Al₂GaIn₃N₆ [P3m1], neutral vacant N site (Va_N) (site 2 of 6), supercell of 36 atoms; LDA (remark: doubtful); total spin magnetic moment of the cell: 0.123 Bohr magnetons; maximum atom-resolved spin moment: 0.030 Bohr magnetons
fcc Cu(110) surface, 10.1 Å thick; PW91; theoretical band gap: 0.00 eV; vs measured: bulk Cu (Fm-3m): band gap = 0 eV (a metal, no gap)
Ti₅NbHf₂Si₈ [Pmm2]; r2SCAN; DOS near EF (about ±0.4 eV): 0.518 states/eV per atom
AlCuTe₂ [R3̄m], Pb substitutional on Cu (Pb_Cu), 1/7 substitution; PBEsol; lattice constant a: 4.002 angstrom; c-axis lattice parameter: 19.54 angstrom; average distance from the dopant site to its 6 nearest neighbors: 3.015 angstrom; ΔV/V (per-atom volumes): 4.191 %